We ran PBEsol on BaVNiP2 [I-4m2] and found that its cell volume per atom is 18.6 Å³/atom.

We ran PBEsol on trigonal silicon disulfide (SiS2) [P3221] (at 1.5 GPa) and found that its calculated Eg (direct) is 2.291 eV.

When trigonal ordered Mg0.5Hg0.5Te [P3m1] is calculated with WC, the formation enthalpy is -0.49 eV/atom.

When trigonal Hf3S3SeTe2 [P31m] (strained +1.12% in shear between [11-20] and [0001]) is calculated with r2SCAN+D3(BJ) (remark: without LO-TO splitting), the maximum zone-center phonon frequency (no LO-TO splitting) is 291 cm-1.

We ran RS-DDH on pyrite-type magnesium peroxide (under biaxial strain of -1% in the (001) plane) and found that its calculated Eg (direct) is 8.352 eV. Measurements on MgO2 (Pa-3) find an optical gap of 4.41 eV (nanostructure, UV-Vis absorption).

We ran MN15 on monoclinic In3GaP2Sb2 [C2] (under biaxial strain of +1% in the (100) plane) and found that its calculated Eg is 1.64 eV.

When tetragonal HfTaIn4 [P4/mmm] (under biaxial strain of +1% in the (001) plane) is calculated with PBEsol, the DOS within ~0.2 eV of EF is 0.483 states/eV per atom, the strain-induced change in total energy is 2.434 meV/atom and the mean in-plane stress σ∥ (positive = tensile) is 1.758 GPa.

When NbMo4Pt2Al [P-4m2] is calculated with HSE06, the calculated Eg is 0.00 eV.